We ran MACE-MPA-0 (machine-learned potential) on CsKMnF2Cl4 in I-4m2 (remark: doubtful: the cell and its end members may not have kept one structure) and found that its formation energy referenced to the I4/mmm phases of Cs₂MnF₂Cl₄ and K₂MnF₂Cl₄ is 11.30 meV per atom.

We ran HISS+SOC on Mg₂HgZnSe₄ in I4̄2m (remark: without LO-TO splitting) and found that its highest Γ-point phonon frequency is 293 cm-1.

We ran DFT-PBEsol on Ga₂S₂Te in Cc (-1.5% uniaxial deformation along [100]) and found that its lowest zone-centre optic mode frequency (negative when imaginary) is 50.17 cm-1.

When ordered GaSe₀.₇₅S₁.₂₅ in P1 (+1.2% (001) biaxial strain) is calculated with DFT-PBEsol, the strain energy E_s is 1.138 meV per atom and the mean in-plane stress σ_∥ (positive = tensile) is 0.667 GPa.

We ran DFT-PBEsol on W₂AlSi₃ in P4mm and found that its ΔE_f is -0.4 eV atom⁻¹.

When Rb₂YSbTe₄ in P2/m (fixed K₂YSbTe₄ cell) is calculated with DFT (r2SCAN) (remark: without LO-TO splitting), the highest Γ-point phonon frequency is 175 cm-1.

We ran DFT-PBEsol on ordered Sc₀.₅In₀.₅N in Pmmn and found that its lowest zone-centre optic mode frequency (negative when imaginary) is 112.7 cm-1, its average ε_∞ is 9.273, its isotropic average of the lattice thermal conductivity tensor at room temperature is 11.54 W m-1 K-1, its directionally averaged lattice thermal conductivity at room temperature without isotope scattering is 11.54 W m-1 K-1 and its directionally averaged long-wavelength refractive index is 3.045.

We ran DFT (r2SCAN) on HfTe₂ in P6₃mc (4.5 GPa) and found that its D(E) averaged from about 0.2 eV below to about 0.2 eV above E_F is 0.265 states/eV per atom.

We ran hybrid DFT (HSE06) on Mg₃NiO₄ in Pm3̄m (+3% uniaxial deformation along [110]) and found that its theoretical band gap is 5.0 eV.

We ran r²SCAN+rVV10 on Ti₂ZrS₅Se in P3m1 and found that its ΔE_f is -1.6 eV atom⁻¹.

When PdAuZn in Cm (-1.5% (001) biaxial strain) is calculated with DFT-PBEsol, the D(E) averaged from about 0.2 eV below to about 0.2 eV above E_F is 0.224 states/eV per atom, the strain energy E_s is 4.786 meV per atom and the mean in-plane stress σ_∥ (positive = tensile) is -3.532 GPa.

We ran MACE-MPA-0 (machine-learned potential) on Al₂PSbO₈ in Cmmm and found that its ΔE_f is -2.3 eV atom⁻¹.

We ran HSEsol on CoPtAl₂ in P2₁ and found that its highest spin magnetic moment among all atomic sites is 1.423 μ_B.

We ran hybrid DFT (HSE06) on PdSbAs in Pmn2₁ and found that its lowest zone-centre optic mode frequency (negative when imaginary) is 83.42 cm-1.

We ran DFT (r2SCAN) on SnSeS in I212121 and found that its average distance from S to its 2 nearest neighbors is 2.420 Å.

We ran PBEsol+U on CdZn₄Se₂Te₃ in R3m and found that its effective mass of electrons is 0.09 m_e.

We ran hybrid DFT (HSE06) on NaMgAgF₆ in P312 (remark: doubtful: the cells may be in different spin or electronic states, so their differences needn't come from the stated change) and found that its lowest zone-centre optic mode frequency (negative when imaginary) is -2346 cm-1.

When YVO4 (I41/amd) is measured, the bulk modulus is 138 GPa. We ran DFT (r2SCAN) on zircon-type YVO₄ and found that its incompressibility is 141 GPa.

We ran DFT (r2SCAN) on La₂Ta₃NbRu₆ in I4mm and found that its cell volume per atom is 18 Å^3/atom.

We ran vdW-DF-C09 on MgCdInBi in Pmmm (remark: doubtful: the differences between the cells may be largely numerical noise or rounding; without LO-TO splitting) and found that its highest Γ-point phonon frequency is 195 cm-1.

In experiments on unstrained TiNBr (Pmmn), the volume is 18.26 Å³/atom (diffraction). We ran MACE-MPA-0+D3(BJ) (machine-learned potential) on TiNBr in R3̄m (-3% uniaxial deformation along [112̄0]) and found that its cell volume per atom is 17 Å^3/atom.

We ran DFT (LDA) on Ga2AsSb in I-42d and found that its highest Γ-point phonon frequency of the simulation cell is 260.8 cm-1.

When BaMgZrSe₄ in P4/nbm is calculated with DFT-PBEsol, the ΔE_f is -1.4 eV atom⁻¹.

When Pt₃Se₄Te₂ in P3m1 (+1.6% uniaxial deformation along [112̄0]) is calculated with r²SCAN+D3(BJ), the D(E) averaged from about 0.2 eV below to about 0.2 eV above E_F is 0.294 states/eV per atom, the strain energy E_s is 2.151 meV per atom and the axial stress under uniaxial loading (tensile positive) is 1.958 GPa.